DFT results

We ran DFT-r2SCAN on trigonal BiInTe (P-3m1) and found that its average volume per atom is 38.1 Å3/atom.
When trigonal In2MoO6 (P321) is calculated with r²SCAN+U+rVV10, the average volume per atom is 12.1 Å3/atom.
We ran DFT-r2SCAN on orthorhombic NbCoB2 (Pnma) and found that its average volume per atom is 9.6 Å3/atom. Experimentally, it has a volume of 9.72 Å³/atom (diffraction).
We ran r²SCAN+U on zircon-type ScVO4 and found that its average volume per atom is 11.7 Å3/atom. In experiments on ScVO4 (I41/amd), the volume is 11.79 Å³/atom (296 K, diffraction).
We ran DFT-r2SCAN on monoclinic TiNb4C4 (C2/m) and found that its average volume per atom is 12.1 Å3/atom.
When orthorhombic La2GaTe (Cmcm) is calculated with DFT-r2SCAN, the average volume per atom is 31.6 Å3/atom.
When scheelite-type NaNdW2O8 (I-4) is calculated with DFT-HSE06, the average volume per atom is 13.6 Å3/atom.
When tetragonal ZnCN2 (I-42d) is calculated with r²SCAN+rVV10, the average volume per atom is 12.8 Å3/atom. In experiments on it, the volume is 13.16 Å³/atom (293 K, diffraction).
When monoclinic Sr2MgWO6 (C2/m) is calculated with DFT-r2SCAN, the average volume per atom is 12.4 Å3/atom.
We ran DFT-r2SCAN on cubic Ta6MoFe (Pm-3) and found that its average volume per atom is 17.1 Å3/atom.
We ran r²SCAN+rVV10 on Mg3Al14O24 (Cm) and found that its average volume per atom is 9.3 Å3/atom.
We ran r²SCAN+rVV10 on cubic perovskite CaNbO3 (Pm-3m) and found that its average volume per atom is 12.7 Å3/atom.
When triclinic Rb4In2S5 (P-1) is calculated with r²SCAN+rVV10, the average volume per atom is 31.1 Å3/atom.
We ran DFT-r2SCAN on cubic Ca2Pd6Be (Fm-3m) and found that its average volume per atom is 16.4 Å3/atom.
When rhombohedral ZnAlAsS (R3m) is calculated with DFT-r2SCAN, the average volume per atom is 21.6 Å3/atom.
We ran DFT-r2SCAN on beta-YAl3 (R-3m) and found that its average volume per atom is 19.4 Å3/atom.
We ran DFT-r2SCAN on orthorhombic In5Si (Cmmm) and found that its average volume per atom is 25.0 Å3/atom.
When trigonal K2SO3 (P-3m1) is calculated with DFT-r2SCAN, the average volume per atom is 17.7 Å3/atom.
We ran r²SCANh on triclinic BiGa24Al7N32 (P1) and found that its average volume per atom is 11.3 Å3/atom.
When CdTi(BO3)2 (R-3) is calculated with DFT-HSE06, the average volume per atom is 10.1 Å3/atom.
When Zn2SiO4 (R-3) is calculated with DFT-HSE06, the average volume per atom is 12.5 Å3/atom. In experiments on it, the volume is 12.46 Å³/atom (diffraction).
When monoclinic ReFeSi (Pm) is calculated with DFT-r2SCAN, the average volume per atom is 12.8 Å3/atom.
We ran DFT-HSE06 on rhombohedral NiGe(BO3)2 (R-3) and found that its average volume per atom is 8.6 Å3/atom.
When monoclinic La24Al7TiO48 (Cm) is calculated with DFT-HSE06, the average volume per atom is 15.6 Å3/atom.
We ran DFT-HSE06 on ilmenite-type ZnTiO3 (R-3) and found that its average volume per atom is 10.3 Å3/atom.
When orthorhombic TmMnGe (Pnma) is calculated with DFT-r2SCAN, the average volume per atom is 19.2 Å3/atom. As measured, it has a volume of 18.95 Å³/atom (diffraction).
When Cu2ZnSnTe2Se2 (P1) is calculated with r²SCAN+rVV10, the average volume per atom is 25.4 Å3/atom.
We ran DFT-r2SCAN on CuP2 (P21/c) and found that its average volume per atom is 16.0 Å3/atom. Measurements on it find a volume of 16.14 Å³/atom (diffraction).
When cubic Al12Si (Im-3) is calculated with DFT-r2SCAN, the average volume per atom is 16.6 Å3/atom.
When orthorhombic SmPtSn (Pnma) is calculated with DFT-r2SCAN, the average volume per atom is 22.6 Å3/atom.
We ran DFT-r2SCAN on LaPdCd2 (Cmcm) and found that its average volume per atom is 23.2 Å3/atom.
When orthorhombic Zr3BiO (Cmcm) is calculated with DFT-r2SCAN, the average volume per atom is 18.9 Å3/atom.